{"compound": "rock-salt HfN", "space_group": "Fm-3m", "method": "r2SCAN0", "single-crystal elastic constant C33 [GPa]": 640, "single-crystal elastic constant C44 [GPa]": 136, "single-crystal elastic constant C66 [GPa]": 136, "lab value": "C44 150 GPa (rock salt)"}
{"compound": "BiSeI", "space_group": "Pnma", "method": "LAK", "atomic volume [Å3/atom]": 37, "lab value": "volume 32.34 Å³/atom (293 K, diffraction)"}
{"compound": "antifluorite K₂Se", "method": "DFT (r2SCAN)", "cohesive energy per atom [eV per atom]": 2.71, "lab value": "cohesive energy 2.7 eV per atom (heats of formation)"}
{"compound": "tetragonal nickel boride Ni₂B", "space_group": "I4/mcm", "method": "vdW-DF3-opt2", "atomic volume [Å3/atom]": 9, "lab value": "volume 8.82 Å³/atom (diffraction)"}
{"compound": "orthorhombic PbBr₂", "method": "r2SCAN, corrected for spin-orbit coupling", "calculated bandgap [eV]": 2.9, "lab value": "optical gap 3.97 eV (8 K, polarized reflectance)"}
{"compound": "CuAlTe2", "space_group": "I-42d", "method": "OFR2", "enthalpy of formation [eV per atom]": -0.4}
{"compound": "orthorhombic cesium cadmium telluride Cs₂Cd₃Te₄", "space_group": "Ibam", "method": "rVV10", "calculated minimum direct band gap [eV]": 1.30, "lab value": "band gap 2.45 eV (single crystal, direct, undoped)"}
{"compound": "hexagonal strontium indium arsenide SrIn₂As₂", "space_group": "P6₃/mmc", "method": "BLYP", "bulk elastic modulus [GPa]": 36}
{"compound": "cubic barium zinc tungsten oxide Ba₂ZnWO₆", "space_group": "Fm-3m", "method": "DFT (r2SCAN)", "unit-cell parameter a [Å]": 8.126, "lab value": "a = 8.122 Å (experimental value quoted from Iwakura et al.)"}
{"compound": "tetragonal iron arsenide Fe₂As", "space_group": "P4/nmm", "method": "AM05", "unit-cell parameter a [Å]": 3.543, "lattice parameter c [Å]": 5.778, "lab value": "a = 3.634, c = 5.985 Å (Cu2Sb type)"}
{"compound": "KV2O4(IO3)3", "space_group": "Ima2", "method": "HSE06, corrected for spin-orbit coupling", "calculated bandgap [eV]": 2.9}
{"compound": "zincblende AlSb", "method": "r2SCANh", "NAC-corrected ω_max at Γ [1/cm]": 339, "zone-center LO phonon frequency [1/cm]": 339, "lab value": "zone-centre LO phonon 42.1 meV (single crystal, 300 K, p-type, infrared reflectivity)"}
{"compound": "cubic zirconium tungsten oxide ZrW₂O₈", "space_group": "P2₁3", "method": "optB88-vdW", "bulk elastic modulus [GPa]": 94, "lab value": "bulk modulus 75.5 GPa (alpha, cubic, single crystal, 300 K, pulse-echo ultrasound)"}
{"compound": "orthorhombic gallium tin sulfide Ga₂Sn₂S₅", "space_group": "Pna2₁", "method": "BLYP", "calculated bandgap [eV]": 1.9, "lab value": "Ga2Sn2S5 (orthorhombic): band gap 2.14 eV"}
{"compound": "1T-PtS₂", "method": "RPBE", "remark": "it relaxed far from the starting structure", "NAC-corrected ω_max at Γ [1/cm]": 318}
{"compound": "ceria (CeO2)", "space_group": "Fm-3m", "system": "on the r2SCAN structure", "method": "r2SCAN with independent particles and r2SCAN's gap", "electronic dielectric constant": 6.96, "lab value": "electronic permittivity 5.31 (single crystal, transmissivity and reflectivity)"}
{"compound": "atokite (SnPd₃)", "method": "RPBE", "enthalpy of formation [eV per atom]": -0.5}
{"compound": "Al₂Co₃Si₃O₁₂ garnet", "method": "LAK", "remark": "in its own antiferromagnetic order", "net magnetic moment μ [Bohr magnetons per atom]": 0.0}
{"compound": "orthorhombic cesium tin iodide CsSnI₃", "space_group": "Pnma", "method": "PBE0", "remark": "it relaxed far from the starting structure", "calculated bandgap [eV]": 1.8}
{"compound": "gahnite (Al₂ZnO₄)", "method": "DFT (PBE)", "unit-cell parameter a [Å]": 8.172, "lab value": "a = 8.12 Å (gahnite, spinel)"}
{"compound": "cubic ZrCaO₃", "space_group": "Pm-3m", "method": "r2SCANh", "calculated minimum direct band gap [eV]": 5.13}
{"compound": "spinel Cr₂ZnO₄", "method": "PBEsol, Reuss's bound at 300 K, on the crystal relaxed again in that", "bulk elastic modulus [GPa]": 190, "lab value": "bulk modulus 183.1 GPa (spinel)"}
{"compound": "orthorhombic strontium tantalum oxide SrTa₂O₆", "space_group": "Pnma", "method": "hybrid DFT (HSE06)", "calculated minimum direct band gap [eV]": 4.86, "lab value": "band gap 4.4 eV (orthorhombic)"}
{"compound": "rocksalt CrN", "space_group": "Fm-3m", "method": "r2SCAN+rVV10", "shear modulus (isotropic average) [GPa]": 196, "Young's modulus (isotropic average) [GPa]": 475, "isotropic Poisson ratio ν": 0.211, "single-crystal elastic constant C11 [GPa]": 627, "single-crystal elastic constant C12 [GPa]": 97.1, "single-crystal elastic constant C13 [GPa]": 97.1, "lab value": "Young's modulus 400 GPa (298 K); CrN (Fm-3m): Poisson's ratio 0.22 (film), C11 540 GPa (film, X-ray diffraction strain analysis of a polycrystalline coating)"}
{"compound": "tetragonal ZrSiO₄", "space_group": "I4₁/amd", "method": "hybrid DFT (HSE06)", "remark": "of the electrons alone, at long wavelengths", "index of refraction": 1.92, "birefringence δ": 0.0560, "lab value": "refractive index 1.95 (zircon, average), size of the birefringence 0.053 (zircon, at 589 nm)"}
{"compound": "monoclinic barium tantalum selenide Ba₃Ta₂Se₉", "space_group": "P2₁/c", "method": "r2SCANh", "unit-cell parameter a [Å]": 7.421, "b [Å]": 12.536, "lattice parameter c [Å]": 17.754, "β angle [degrees]": 97.24, "lab value": "a = 7.358, b = 12.374, c = 17.593 Å (monoclinic Ba3TM2Se9 type, 273 K, single-crystal XRD, on the paper's own axes)"}
{"compound": "eulytite-type Bi₄Ge₃O₁₂", "method": "HSEsol", "shear modulus (isotropic average) [GPa]": 47.2, "Young's modulus (isotropic average) [GPa]": 111, "isotropic Poisson ratio ν": 0.180, "single-crystal elastic constant C11 [GPa]": 124, "single-crystal elastic constant C12 [GPa]": 25.3, "single-crystal elastic constant C13 [GPa]": 25.3, "lab value": "C11 115.8 GPa (single crystal, 298 K), C12 27 GPa (single crystal, 298 K)"}
{"compound": "rocksalt VO", "space_group": "Fm-3m", "method": "PBE+D3", "atomic volume [Å3/atom]": 9, "lab value": "volume 8.74 Å³/atom (diffraction)"}
{"compound": "cubic SrN₂O₆", "space_group": "Pa-3", "method": "optB86b-vdW", "atomic volume [Å3/atom]": 13, "lab value": "volume 13.23 Å³/atom (diffraction)"}
{"compound": "ZnCr2Se4", "space_group": "Fd-3m", "method": "HSEsol", "atomic volume [Å3/atom]": 20}
{"compound": "rhombohedral Ag₅IO₆", "space_group": "R-3c", "method": "BEEF-vdW", "atomic volume [Å3/atom]": 15, "lab value": "volume 13.63 Å³/atom (diffraction)"}
{"compound": "beta-AgI", "space_group": "P63mc", "method": "LAK", "atomic volume [Å3/atom]": 38, "lab value": "volume 34.03 Å³/atom (diffraction)"}